crystal; space group; theory; volume [Å³/atom]; experiment
FeTa2O6; C2/m; HSE06; 12.4; FeTa2O6 (P42/mnm): volume = 11.52 Å³/atom (diffraction)
Sc2PdZn6; No. 12; PBEsol; 15.8; -
ordered In0.75Al0.25Sb0.375P0.375As0.25; No. 8; PBEsol; 28.0; -
La8SbPTe6; C2/m; PET-MAD-S 1.6 (machine-learned potential); 33.2; -